We ran PBE on the (311) surface of W (space group Im-3m) (5.8 Å film) and found that its calculated electronic band gap is 0.00 eV. When bulk W (Im-3m) is measured, the band gap is 0 eV (a metal, no gap).
We ran PBE on Co (space group No. 225) and found that its magnetic moment is 1.62 Bohr magnetons per atom. When Co (Fm-3m) is measured, the saturation moment per atom is 1.7 μB (fcc, bulk phase value).
When Pb$_{3}$SnTe$_{4}$ (space group No. 123) is calculated with PBE, the mean atomic volume is 34.8 Å³/atom.
When a neutral N monovacancy (VN) (site 1 of 4) in Hf$_{2}$TiN$_{3}$ (space group No. 164) (48-atom simulation cell) is calculated with PBE, the mean outward relaxation of the nearest neighbours around the defect is 0.103 angstrom and the maximum host-atom displacement Δr$_{max}$ is 0.103 angstrom.
When ZrTi$_{2}$N$_{3}$ (space group No. 139) is calculated with PBEsol, the D(E) averaged from about 0.4 eV below to about 0.4 eV above E$_{F}$ is 0.403 states/eV per atom.
We ran PBEsol on a neutral V-on-Nb antisite in VTaNbC3 (space group P3m1) (24-atom cell) and found that its D(E) averaged from about 0.4 eV below to about 0.4 eV above E$_{F}$ is 0.420 states/eV per atom.
When HfZrTi$_{2}$O$_{8}$ (space group No. 21) is calculated with PBE, the average ε$_{∞}$ is 5.489.
When the (10$\bar{1}$0) surface plane of PdTe$_{2}$ (space group No. 164) (thickness t = 14.0 Å) is calculated with LDA (remark: doubtful: it includes the strain energy of another functional's geometry), the surface energy γ is 0.79 J/m2.